Calculated properties

[r2SCANh] SbO2 in Pna21: lattice parameter a = 5.436 Å, lattice parameter b = 4.823 Å, unit cell dimension c = 11.815 Å; vs lab value: a = 5.434, b = 4.809, c = 11.779 Å (single crystal, single-crystal X-ray diffraction, on the paper's own axes)
[BLYP] α-KLuW2O8: lattice parameter a = 11.096 Å, lattice parameter b = 10.464 Å, unit cell dimension c = 7.694 Å, β = 131.71 deg; vs lab value: a = 10.576, b = 10.214, c = 7.487 Å (single crystal, single-crystal X-ray diffraction, on the paper's own axes)
[revPBE] Heusler Ni2NbSn: lattice parameter a = 6.233 Å; vs lab value: a = 6.179 Å (diffraction)
[MS2] Li2PbGeS4 in I-42m: lattice parameter a = 6.495 Å, unit cell dimension c = 7.795 Å; vs lab value: a = 6.522, c = 7.76 Å
[r²SCAN] TaNi3 in P21/m: lattice parameter a = 4.505 Å, lattice parameter b = 5.081 Å, unit cell dimension c = 8.575 Å, β = 100.83 deg; vs lab value: a = 4.532, b = 5.125, c = 8.632 Å (quoted cell, on the paper's own axes)
[BEEF-vdW] K2AgVS4 in Fddd, #70: lattice parameter a = 5.897 Å, lattice parameter b = 13.270 Å, unit cell dimension c = 22.790 Å; vs lab value: a = 5.807, b = 12.939, c = 22.296 Å (diffraction, on the paper's own axes)
[LAK] AgIO3 in Pca21, #29: lattice parameter a = 15.285 Å, lattice parameter b = 7.658 Å, unit cell dimension c = 5.667 Å; vs lab value: a = 15.17, b = 7.265, c = 5.786 Å (diffraction, on the paper's own axes)
[r²SCAN] LiSrAl3N4 in P-1, #2: lattice parameter a = 5.838 Å, lattice parameter b = 7.473 Å, unit cell dimension c = 9.917 Å, α = 83.63 deg, β = 76.83 deg, unit-cell parameter γ = 79.59 deg
[revTPSS] perovskite KCoF3 in Pm-3m: lattice parameter a = 4.077 Å; vs lab value: a = 4.08 Å (E2_1 (perovskite type))
[HSE06+D3] rutile FeF2 (remark: D3 may have made this false): lattice parameter a = 4.683 Å, unit cell dimension c = 3.300 Å; vs lab value: a = 4.67, c = 3.3 Å (rutile type)
[AM05] Ba4Ag3Ge20 in Pm-3n, #223: lattice parameter a = 10.816 Å; vs lab value: a = 10.847 Å (clathrate type I, 298 K)
[B3LYP] Li2Pt3B in P4332: lattice parameter a = 6.879 Å; vs lab value: a = 6.755 Å (diffraction)